Simulation summary

According to MS2, BaSrCa4P2As2 (No. 107) has a volume per atom of 35.0 A^3/atom. At the PBEsol level, Cu2MnSiS3Se (No. 8) (at 2.5 gigapascals) shows a volume per atom of 18.0 A^3/atom. According to PBEsol, Cr3NiSi4 (R3) has a volume per atom of 11.6 A^3/atom. According to r2SCAN, AgNi8In3 (No. 160) (at 5 gigapascals) has a volume per atom of 12.9 A^3/atom. At the PBEsol level, double perovskite Sr2CuWO6 (+1.5% (100) biaxial strain) shows a volume per atom of 12.5 A^3/atom. When unstrained Sr2CuWO6 (I4/m) is measured, the volume is 12.32 Å³/atom (diffraction). At the HSE06 level, ordered Hf0.2Zr0.8Zn (No. 123) shows a volume per atom of 18.4 A^3/atom. At the PBEsol level, YSc4BN6 (No. 10) shows a volume per atom of 11.1 A^3/atom. At the PBEsol level, Ta5Nb3Mn4In4 (I4mm) (at 2.5 GPa) shows a volume per atom of 16.4 A^3/atom. At the r2SCAN level, Ti4GaSn (P-6m2) (+1% biaxial strain in the (0001) plane) shows a volume per atom of 17.4 A^3/atom. At the r2SCAN level, Al2B6P2Sb5As (No. 8) shows a volume per atom of 18.3 A^3/atom. At the PBEsol level, Au2In2Bi (No. 156) shows a volume per atom of 24.7 A^3/atom. At the EAM (force field) level, TaPd (No. 129) (remark: doubtful: it relaxed to a cell whose proportions differ from the given one's by over 8%) shows a volume per atom of 17.1 A^3/atom.